Computed values

crystal; symmetry; system; functional; remark; result; measured
orthorhombic LuNiSi3 (lutetium nickel silicide); Cmmm; -; vdW-DF3-opt2; -; energy of formation -0.66 eV per atom; -
LiF; Fm-3m; -; DFT (r2SCAN); -; "highest phonon at Γ with LO-TO splitting 659 cm⁻¹; LO phonon at Γ 659 cm⁻¹"; zone-centre LO phonon 662 cm⁻¹ (cubic)
MnBr2; P-3m1; -; MS2; -; calculated band gap 2.84 eV; MnBr2 (P-3m1): band gap 4.4 eV (film, 1 layer, 1.7 K, scanning tunnelling spectroscopy)
hexagonal V2GeC; P63/mmc; -; vdW-DF-cx; -; "lattice constant a 2.981 Å; lattice constant c 12.061 Å"; a = 3, c = 12.25 Å (MAX phase)
CdI2-type TiCl2; -; -; rVV10; in its own antiferromagnetic order; net moment 0.00 μB per atom; -
sphene (CaTiSiO5); C2/c; -; PBE0; -; volume 11.5 Å³ per atom; volume 11.49 Å³/atom (diffraction)
chalcopyrite-type ZnGeP2; -; -; BLYP; -; highest phonon at Γ with LO-TO splitting 353 cm⁻¹; -
orthorhombic Sr2Si5N8; Pmn21; -; HSE06+D3; -; "lattice constant a 5.654 Å; lattice constant b 6.759 Å; lattice constant c 9.259 Å"; -
hexagonal Bi3(TeO6)(BO3); P63; -; revPBE+D3; -; energy of formation -1.43 eV per atom; -
Cs2AgInCl6 double perovskite; Fm-3m; -; revTPSS; -; calculated least direct gap 1.18 eV; -
hexagonal Lu5Ge3 (lutetium germanide); P63/mcm; -; DFT (r2SCAN); -; volume 22.7 Å³ per atom; -
HfAu3; Pmmn; -; r2SCAN+D4; -; "lattice constant a 4.811 Å; lattice constant b 6.037 Å; lattice constant c 4.905 Å"; -
full-Heusler Ni2HfSn; -; -; HSEsol; -; energy of formation -0.62 eV per atom; -
tetragonal PtS (platinum sulfide); P42/mmc; -; DFT (r2SCAN); -; energy of formation -0.55 eV per atom; formation enthalpy -82.5 kJ/mol (298 K)
EuTiO3; Pm-3m; -; vdW-DF-cx; -; lattice constant a 3.886 Å; a = 3.904 Å (cubic perovskite)
fluorite-type HgF2; -; -; BEEF-vdW; -; energy of formation -1.44 eV per atom; formation enthalpy -422.6 kJ/mol (cubic, 298 K)
cubic RuSe2 (ruthenium selenide); Pa-3; r2SCAN-optimized structure; HSE06 with spin-orbit coupling; -; calculated band gap 1.23 eV; optical gap 1.0 eV (300 K, direct)
scheelite-type EuWO4; -; -; revPBE; -; net moment 1.17 μB per atom; -
C14 ScFe2; -; -; BLYP; -; energy of formation -0.30 eV per atom; -
cubic CdO (cadmium oxide); Fm-3m; -; revPBE; -; lattice constant a 4.808 Å; a = 4.694 Å (298 K)
hexagonal intermetallic Mn3Sn; P63/mmc; -; DFT-PBE; -; energy of formation 0.12 eV per atom; -
antifluorite Mg2Sn; Fm-3m; -; BLYP; -; "isotropic shear modulus 26.9 GPa; isotropic Young's modulus 64.8 GPa; isotropic Poisson's ratio 0.202; elastic constant C11 66.7 GPa; elastic constant C12 21.0 GPa; elastic constant C13 21.0 GPa"; shear modulus 34.2 GPa (single crystal, isotropic average of measured single-crystal elastic constants), C11 82.4 GPa (sound velocities), C12 20.8 GPa (300 K)
AlB2-type LuB2; P6/mmm; -; PET-OMat (a learned potential that was trained on PBE), at its own relaxed structure and not DFT's; -; volume 11.3 Å³ per atom; volume 11.26 Å³/atom (diffraction)
triclinic NbI5 (niobium iodide); P-1; r2SCAN+rVV10 optimized structure; TASK; -; calculated band gap 1.15 eV; NbI5 (phase not stated): band gap 1.0 eV
CdCl2-type NiCl2; -; -; BEEF-vdW; -; "lattice constant a 3.533 Å; lattice constant c 18.059 Å"; a = 3.478, c = 17.41 Å
xenotime TbPO4; -; -; r2SCAN+D3; 4f levels left out; calculated least direct gap 6.90 eV; -
monoclinic Sr2CaWO6 (strontium calcium tungsten oxide); P21/c; -; vdW-DF-cx; -; calculated band gap 3.17 eV; band gap 3.51 eV (double perovskite, powder, optical gap quoted from earlier work)
forsterite (Mg2SiO4); Pnma; -; DFT (r2SCAN); -; volume 10.3 Å³ per atom; volume 10.37 Å³/atom (298 K, diffraction)
α-NaSbS2; -; -; DFT (LDA); -; calculated band gap 0.14 eV; optical gap 1.73 eV (at room temperature, by diffuse reflectance, on a powder)
orthorhombic Th2Se5 (thorium selenide); Pbcn; -; DFT (r2SCAN); -; energy of formation -1.78 eV per atom; -
A15 Ti3Ir; Pm-3n; -; AM05; -; spin moment of Ti 0.00 μB; -
gamma TiAl; -; -; rev-vdW-DF2; -; "isotropic shear modulus 70.1 GPa; isotropic Young's modulus 175 GPa; isotropic Poisson's ratio 0.251; elastic constant C11 205 GPa; elastic constant C12 61.0 GPa; elastic constant C13 87.7 GPa"; TiAl (γ, P4/mmm): shear modulus 75.7 GPa (298 K), Young's modulus 175 GPa, Poisson's ratio 0.238